We ran r²SCAN+rVV10 on SrRu₂O₆ in P-31m ((10-10) biaxial strain, ε = +0.8%) and found that its cell volume per atom is 13.5 Å³ per atom.

In the lab, unstrained SiC (R3m) shows a volume of 10.33 Å³/atom (diffraction). We ran GFN1-xTB (tight binding) on SiC in Imm2 ((100) biaxial strain, ε = -1.6%) and found that its cell volume per atom is 11.3 Å³ per atom.

We ran rMS-RPBEl on Sc₃Ni₂Zn in P4/mmm and found that its cell volume per atom is 16.9 Å³ per atom.

When CaLa₂GeO in P4/mmm is calculated with r²SCAN, the cell volume per atom is 23.5 Å³ per atom.

Measurements on FeAsS (P21/c) at ambient pressure find a volume of 14.62 Å³/atom (diffraction). We ran PET-OMAD-S (machine-learned potential) on FeAsS in P21/c (at 4.5 GPa) and found that its cell volume per atom is 13.5 Å³ per atom.

When Ti₃RhPt₂ in P4/mmm is calculated with PBEsol, the cell volume per atom is 14.8 Å³ per atom.

We ran OFR2 on Ti₂Re in P-3m1 and found that its cell volume per atom is 15.4 Å³ per atom.

We ran PBEsol on AgGaSe₂O₈ in C2/m ((001) biaxial strain, ε = -1%) and found that its cell volume per atom is 13.3 Å³ per atom.